HfSeTe (space group P-6m2, #187), Sb substituting for Hf (next to 6 Se), 25% Sb doping, -0.5% biaxial strain in the (0001) plane
functional: rev-vdW-DF2
cell parameter a: 3.724 Å
c-axis lattice parameter: 13.55 Å
⟨dNN⟩ (dopant site, 6-fold coordination): 2.841 Å
change in cell volume per atom: 0.023 %

Al2GaScIn2N6 (space group Cm, #8)
functional: DFT-PBE
conduction-band effective mass: 0.21 mₑ

WTiO4 (tungsten titanium oxide) (space group I-4m2, #119), (100)-oriented surface, 7.8 Å thick
functional: DFT-PBE
remark: doubtful: it includes the strain energy of another functional's geometry
surface energy γ: 0.74 J/m^2

PtPdTe2Se2 (space group Pm), neutral Pt vacancy, 24-atom cell, from the pure elements
functional: DFT (LDA)
remark: doubtful: it includes the strain energy of another functional's geometry
formation enthalpy: 1.71 eV

In4AsP2Sb (space group P-42m, #111)
functional: GFN1-xTB (tight binding)
mean atomic volume: 28.7 Å³/atom

Si2GeO6 (space group C222, #21)
functional: DFT (r2SCAN)
remark: doubtful: the cell and its end members may not have kept one structure
formation energy referenced to the P6222 phases of SiO2 and GeO2: 3.655 meV/atom

Ga4PN3 (space group P-43m, #215)
functional: DFT-PBEsol
density ρ: 5.479 g/cc
average nearest-neighbor distance ⟨dNN⟩: 2.032 Å
cell parameter a: 4.742 Å
average distance between P and its 4 nearest neighbours: 2.214 Å
average distance between N and its 4 nearest neighbours: 2.006 Å

Mo2Ta2S5Te3 (space group Cm, #8), Br substituting for S (site 3 of 5), 1 of 10 replaced
functional: PBE+D3(BJ)
remark: doubtful
electronic density of states near the Fermi level (within about 0.4 eV): 0.368 states/eV per atom

Mo3WS6Se2 (space group P-6m2, #187)
functional: GFN1-xTB (tight binding)
remark: doubtful: it relaxed to a cell whose proportions differ from the given one's by over 8%
computed largest eigenvalue gap in the neighborhood of the Fermi level: 0.489 eV
computed energy of the lowest unoccupied state relative to the highest occupied state: 0.489 eV

gamma-GaSe, nanosheet, 2-layer
functional: HSE06@PBE
computed energy gap: 2.20 eV
experiment: GaSe (R3m): band gap 3.5 eV (film, doped, 1 layer, 77 K, Scanning tunnelling spectroscopy)

intermetallic Nb2Rh5Cu2Al5 (space group P4mm, #99), Sn substituting for Al (site 4 of 5), 20% Sn substitution
functional: DFT-PBEsol
remark: doubtful: the average over energy may be far from the value at the Fermi level itself, and can even change the other way
electronic density of states near the Fermi level (within about 0.4 eV): 0.461 states/eV per atom

NbTaBiGe2Sb (space group Imm2, #44)
functional: DFT-PBEsol
computed energy gap: 0.00 eV

intermetallic FePtPd2Ni4 (space group P4mm, #99), neutral Fe-on-Ni antisite defect (next to 4 Ni, 4 Pd and 4 Pt), cell size N_atoms = 32
functional: DFT (r2SCAN)
average outward displacement of the defect's nearest neighbors: 0.010 Å
maximum host-atom displacement Δr_max: 0.034 Å

ordered PbS0.5Se0.5 (space group R-3m, #166), (11-20)-oriented surface, 8.5 Å thick
functional: HSE06@PBE
ionization potential: 5.00 eV

intermetallic Fe6PtPd (space group P4/mmm, #123), Cr substituting for Fe (site 2 of 2), 1 of 24 replaced
functional: DFT-PBEsol
remark: doubtful
electronic density of states near the Fermi level (within about 0.4 eV): 1.100 states/eV per atom
near-EF spin polarization: -36.87 %
cell spin magnetic moment: 59 μB
largest local spin magnetic moment μ_spin: 2.667 μB

GaLiSSe (space group Pmn2_1, #31)
functional: DFT-PBEsol
conduction-band effective mass: 0.25 mₑ